First-principles data

We ran HSE06 on AsGaOSr in Cmcm, No. 63 and found that its calculated minimum direct band gap is 1.27 eV.

When Ra2Ti3Nb4O18 in P21/c is calculated with HSE06, the calculated minimum direct band gap is 4.39 eV.

When Cd$_{2}$PSb$_{3}$Sn$_{2}$ in C2, No. 5 is calculated with r2SCANh, the calculated minimum direct band gap is 0.45 eV, the D$_{calc}$ is 5.56 g/cm^3 and the energy above the lowest-energy combination of other phases is 19 meV atom⁻¹.

We ran HSE06 on HfSnTe4 in No. 36 and found that its calculated minimum direct band gap is 0.54 eV.

When HgMgP$_{4}$Si$_{2}$ in I$\bar{4}$, No. 82 is calculated with HSE06, the calculated minimum direct band gap is 2.19 eV and the bandgap calculated with spin–orbit coupling (SOC) is 2.17 eV.

We ran HSE06 on Li$_{7}$NbO$_{6}$ in R3, No. 146 and found that its calculated minimum direct band gap is 5.60 eV.

When HgO$_{4}$S in Pmn2$_{1}$, No. 31 is calculated with HSE06, the calculated minimum direct band gap is 3.71 eV, the bandgap calculated with spin–orbit coupling (SOC) is 3.18 eV, the D$_{calc}$ is 6.24 g/cm^3 and the energy above the lowest-energy combination of other phases is -45 meV atom⁻¹. In the lab, HgO4S (Pmn21) shows a band gap of 4.13 eV (298 K, UV-Vis-NIR transmittance) and a density of 6.47 g/cm³ (orthorhombic, 298 K).

When wurtsalt N$_{2}$ZnZr is calculated with HSE06, the calculated minimum direct band gap is 3.94 eV and the bandgap calculated with spin–orbit coupling (SOC) is 3.19 eV.

When CaO$_{4}$Sn$_{2}$ in Imma, No. 74 is calculated with HSE06, the calculated minimum direct band gap is 2.70 eV.

We ran HSEsol on CuNaO$_{2}$ in C2/m, No. 12 and found that its calculated minimum direct band gap is 3.00 eV, its D$_{calc}$ is 4.44 g/cm^3 and its energy above the lowest-energy combination of other phases is -44 meV atom⁻¹.

When MgN$_{2}$Sr$_{2}$ in I4/mmm, No. 139 is calculated with HSE06, the calculated minimum direct band gap is 0.31 eV and the bandgap calculated with spin–orbit coupling (SOC) is 0.28 eV.

We ran r²SCAN on GaMo$_{4}$S$_{8}$ in F$\bar{4}$3m, No. 216 and found that its calculated minimum direct band gap is 0.26 eV.

We ran r²SCAN on wurtzite ZnO in P63mc and found that its calculated minimum direct band gap is 1.24 eV. In the lab, ZnO (P63mc) shows a band gap of 3.2 eV (wurtzite).

We ran HSE06 on wolframite-type MgMoO$_{4}$ in P2/c, No. 13 and found that its calculated minimum direct band gap is 3.95 eV. Measurements on MgMoO4 (C2/m) find an optical gap of 4.97 eV (the energy at which the edge's Urbach tails converge, from 100 to 500 K, by optical absorption, on a single crystal).

We ran HSE06 on BaGaHSi in P3m1, No. 156 and found that its calculated minimum direct band gap is 1.54 eV and its bandgap calculated with spin–orbit coupling (SOC) is 0.99 eV.

When half-Heusler PdSnTi is calculated with HSE06, the calculated minimum direct band gap is 1.67 eV.